Computed values

Task: estimate the r²SCAN result for InGaB6Sb8 (Amm2).
Answer: calculated band gap 0.00 eV

Experimentally, bulk SiO2 (α-quartz, P3121) has a band gap of 8.9 eV.
Task: estimate the HSE06 result for the (001) surface plane of low cristobalite (silica) (film thickness 7.0 Å).
Answer: calculated band gap 5.23 eV

Q: What does B3LYP give for In$_9$Al$_2$GaN$_{12}$ (P31m)?
A: The calculated band gap is 1.67 eV.

Measurements on GaSe (monolayer, P-6m2) find a band gap of 3.5 eV (monolayer, film, scanning tunnelling spectroscopy).
Q: What does HSE06@PBE give for a sheet of epsilon-gallium selenide (2 monolayers)?
A: The calculated band gap is 2.22 eV.

In experiments on WSSe (P3m1), the optical gap is 1.9 eV (film, 1 layer, 0 K, photoluminescence).
Task: estimate the PBE+D3(BJ) result for a sheet of WSSe (P3m1) (1 layer).
Answer: calculated band gap 1.79 eV

Q: What does HSE06 give for the (001) surface plane of γ-stannous fluoride (P4$_1$2$_1$2) (film thickness 12.4 Å)?
A: The calculated band gap is 4.37 eV.

Q: What does PBE give for the (010) surface plane of HfZrNbN$_3$ (Imm2) (film thickness 9.0 Å)?
A: The calculated band gap is 0.00 eV.

Experimentally, In0.5Ga0.5N (alloy, wurtzite, P63mc) has a band gap of 1.75 eV (film, 295 K, optical absorption).
Task: estimate the PBE result for InGaN$_2$ (Pmn2$_1$).
Answer: calculated band gap 0.51 eV